Calculations on Zr3VC4 [Pm-3m] (on the lattice of Zr3TaC4) with PBEsol yield a bulk modulus B_0 of 214 GPa.

With PET-MAD-S 1.6 (machine-learned potential), we obtain for Al₆WNb [P4/mmm] a bulk modulus B_0 of 135 GPa.

With PET-OMat-S (machine-learned potential), we obtain for Co₂Sr [Fd3̄m] a bulk modulus B_0 of 68 GPa.

Calculations on GeHfO₄ [P4̄2₁m] with PBEsol yield a bulk modulus B_0 of 223 GPa. Experimentally, GeHfO4 (I41/a) has a bulk modulus of 242 GPa (high-pressure angle-dispersive powder X-ray diffraction).

Calculations on AlIn3O6 [R3] with SevenNet-l3i5 (machine-learned potential) yield a bulk modulus B_0 of 164 GPa.

Calculations on CuRu [Pm3̄m] with PBEsol yield a bulk modulus B_0 of 247 GPa.

With rigid-ion Morse (force field), we obtain for ZnO [F-43m] a bulk modulus B_0 of 152 GPa. Experimentally, ZnO (P63mc) has a bulk modulus of 143.6 GPa (ultrasonics).

With RPBE, we obtain for gold a bulk modulus B_0 of 121 GPa. In the lab, it shows a bulk modulus of 180 GPa (fcc).

With MACE-MPA-0 (machine-learned potential), we obtain for GaInS₃ [R32] a bulk modulus B_0 of 80 GPa.

With SevenNet-0 (machine-learned potential), we obtain for CuAu-type GaInAs₂ a bulk modulus B_0 of 48 GPa.

Calculations on zinc-blende InSb [F-43m] with r2SCAN+rVV10 yield a bulk modulus B_0 of 45 GPa. When InSb (F-43m) is measured, the bulk modulus is 46 GPa (zincblende).

Calculations on YZn [Pm-3m] (on the lattice of LaZn) with LDA yield a bulk modulus B_0 of 39 GPa. Experiment gives unstrained YZn (Pm-3m) a bulk modulus of 64.2 GPa (single crystal, from single-crystal elastic constants).

With PET-MAD-S 1.6 (machine-learned potential), we obtain for Sr2Y2CP2 [P-6m2] a bulk modulus B_0 of 55 GPa.

With PET-OMat-S (machine-learned potential), we obtain for Ca2FeVO6 [P4/mmm] a bulk modulus B_0 of 141 GPa.

With MACE-MPA-0 (machine-learned potential), we obtain for indium monoselenide [Pnnm] a bulk modulus B_0 of 21 GPa. As measured, InSe (R3m) has a bulk modulus of 34.6 GPa (the Reuss average, a lower bound, from the elastic constants).

Calculations on FeZnC₂O₆ [R3̄] with PET-OMat-S (machine-learned potential) yield a bulk modulus B_0 of 108 GPa.

With SevenNet-l3i5 (machine-learned potential), we obtain for VZrHfN₃ [P3m1] a bulk modulus B_0 of 226 GPa.

Calculations on CuMgO₂ [Pmn2₁] with SevenNet-0 (machine-learned potential) yield a bulk modulus B_0 of 109 GPa.

With PBEsol, we obtain for Sc2InN3 [P-3m1] a bulk modulus B_0 of 202 GPa.

With PBEsol, we obtain for Ga₃PAsSb [Cm] a bulk modulus B_0 of 67 GPa.

With PET-OMat-S (machine-learned potential), we obtain for V₃HfO₈ [Pmmm] a bulk modulus B_0 of 220 GPa.

With MACE-MPA-0+D3(BJ) (machine-learned potential), we obtain for BaSrHfTiO6 [Pmmm] a bulk modulus B_0 of 172 GPa.

Calculations on PdHfS₄ [P2/m] with rVV10 yield a bulk modulus B_0 of 41 GPa.

Calculations on CuPt₂Co [P6̄m2] with EAM (force field) yield a bulk modulus B_0 of 206 GPa.